[HSE06] ZrNbN2 [P4/mmm], +3.38% shear strain between [110] and [001]: computed E_gap = 0.00 eV
[r²SCAN] Ge2InO7Y [No. 5], +2% isotropic strain within the (001) plane: static dielectric constant ε0 = 10.3
[HSE06] C2Nb2Ta [No. 12]: V/N = 12.7 Å3/atom
[r²SCAN] M-type O4TaY, at p = 1.5 GPa (remark: without LO-TO splitting): top zone-centre optical mode = 825 cm^-1; vs expt.: O4TaY (C2/c) at ambient pressure: highest zone-centre phonon = 825 cm⁻¹ (powder, Raman at room temperature)